Computed values

| Formula | Space group | System | Theory | Remark | Result | experiment |
|---|---|---|---|---|---|---|
| BaAgAs | P63/mmc, #194 | - | PET-MAD-S 1.6 (machine-learned potential) | - | volume 27.8 Å^3/atom | volume = 27.32 Å³/atom (diffraction) |
| NbPt2 (010) surface | Immm, #71 | 4.0 Å film | PBEsol | - | surface energy σ 2.89 J/m² | - |
| Sn2BiSb3Te8 | Pm, #6 | - | GLLB-SC | - | orientationally averaged effective hole mass (harmonic average) 0.071 m0 | - |
| SnSSe | P63mc | sheet, 1 layer | PBEsol+D3 | doubtful | E_vac − E_VBM 6.24 eV | - |
| ZrMo2N3 | Cmc21, #36 | - | MACE-MPA-0 (machine-learned potential) | - | lowest q = 0 optical phonon frequency ν_opt (minus sign if imaginary) 97.69 1/cm | - |
| Ba6N2BiSb | P-6m2 | - | r²SCAN | - | highest Γ-point phonon frequency of the simulation cell 444.5 1/cm; enthalpy of mixing ΔH_mix from the P63/mmc end members Ba3NSb and Ba3NBi 0.786 meV/atom | - |
| L12 NbZn3 (111) surface | - | 9.1 Å film | r²SCAN | doubtful: it includes the strain energy of another functional's geometry | surface energy σ 2.01 J/m² | - |
| SnGe | I-4m2, #119 | arsenic at the germanium position, under +1.5% of biaxial strain in the (001) plane, 25% As | PBE | - | near-Fermi-level density of states (DOS, window half-width ≈ 0.4 eV) 0.321 states/eV per atom | - |
| GaTe | R3m, #160 | two-dimensional structure, 1 layer | r²SCAN+rVV10 | - | electron affinity χ 3.77 eV | - |
| InGa4As4Sb (11-20) surface | R3m, #160 | 6.2 Å film | HSEsol | - | E_vac − E_VBM 5.31 eV | - |
| Al4N3P | P3m1 | - | PBEsol | - | K_0 151 GPa | - |
| Sc3In2N5 | R-3m, #166 | neutral nitrogen vacancy (site 3 of 3), 30-atom cell | PBE | - | calculated max. energy gap near E_F 0.515 eV; calculated energy of the lowest unoccupied state relative to the highest occupied state 0.000 eV | - |